| compound | space group | system | functional | remark | volume [Å3/atom] | observed |
|---|---|---|---|---|---|---|
| NiAs-type CrTe | P63/mmc | - | DFT-PBEsol | - | 20.9 | volume = 21.31 Å³/atom (diffraction) |
| Mg3Se5TeZn3 | P3m1, #156 | - | DFT-PBEsol | - | 25.2 | - |
| Ba2Br5 | Ibam, #72 | - | r2SCAN+SOC | - | 33.2 | - |
| TiPdCoGa | F-43m | - | DFT-PBEsol | - | 13.4 | - |
| Cu4KP3 | R-3m, #166 | - | DFT (LDA) | - | 16.4 | - |
| cubic antiperovskite InMn3N | - | - | DFT-HSE06 | - | 15.8 | - |
| SnZn | Pm-3m, #221 | - | DFT-r2SCAN | - | 21.3 | - |
| CdSeTe2Zn2 | I-4m2, #119 | - | DFT-r2SCAN | - | 28.6 | - |
| NiAs-type IrSn | P63/mmc | at 6 GPa | PET-OMat-S (machine-learned potential) | - | 19.2 | IrSn (P63/mmc) at ambient pressure: volume = 19.05 Å³/atom (diffraction) |
| MgCN2 | R-3m | at 12 GPa | DFT-r2SCAN | - | 9.8 | - |
| aluminium antimonide (AlSb) | P42/mnm, #136 | - | TM | - | 30.5 | AlSb (F-43m): volume = 28.86 Å³/atom (diffraction) |
| PtNO2F6 | Cmmm | - | rVV10 | - | 12.9 | - |
| BaIn2 | Imma | - | DFT (LDA) | - | 30.1 | - |
| MgC2 | P42/mnm | - | DFT-r2SCAN | - | 12.7 | - |
| AsGa3NP | P3m1, #156 | external pressure of 5 GPa | rev-vdW-DF2 | - | 17.4 | - |
| barium silicide (BaSi2) | P63/mmc, #194 | - | r2SCAN+SOC | - | 25.3 | BaSi2 (P-3m1): volume = 25.20 Å³/atom (diffraction) |
| Ag5Mg | R32, #155 | - | PET-MAD-S 1.6 (machine-learned potential) | - | 17.5 | - |
| GaInSSe | Pm, #6 | - | WC | - | 28.3 | - |
| Mg4Sb2O | I4/mmm | - | r2SCANh | - | 19.1 | - |
| BaSrLu2Se6 | Cm | - | DFT-r2SCAN | - | 31.4 | - |
| PbCdSn2TeSe3 | Pmmm | - | DFT-HSE06 | - | 27.8 | - |
| TiAl3-type Pd3Ta | - | -1.5% (001) biaxial strain | CHGNet 0.3.0 (machine-learned potential) | - | 15.5 | unstrained Pd3Ta (I4/mmm): volume = 15.01 Å³/atom (diffraction) |
| Zn4S3Te | R3m | - | DFT-HSE06 | - | 22.1 | - |
| AlCaGa2Zn | F222, #22 | - | PET-MAD-S 1.6 (machine-learned potential) | - | 19.1 | - |
| Ag2GeSiSr | Fmm2, #42 | - | r2SCAN+rVV10 | - | 20.5 | - |
| SrAuAl3 | I4mm | - | PET-OMAD-S (machine-learned potential) | - | 21.0 | - |
| N8Si5Sn | Pm, #6 | - | DFT-HSE06 | - | 11.3 | - |
| GaInP2 | Cmmm, #65 | - | GFN1-xTB (tight binding) | - | 25.4 | - |
| AgAuBa2Lu2Se2Te4 | Amm2, #38 | - | DFT-PBEsol | - | 28.2 | - |
| CoCu3Pt2 | Cmcm, #63 | - | DFT-HSE06 | doubtful | 13.4 | - |
| Ga2Hg2Sr | I4/mmm, #139 | - | MS-PBEl | - | 24.2 | - |
| Ga4N3P | Pm-3m, #221 | - | DFT-HSE06 | - | 11.3 | - |